Calculated properties

In the lab, Rb2SnCl6 (Fm-3m) shows a volume of 28.94 Å³/atom (diffraction). vacancy-ordered double perovskite Rb$_{2}$SnCl$_{6}$ was studied in DFT (PBEsol), where its volume equals 28.5 Å³/atom.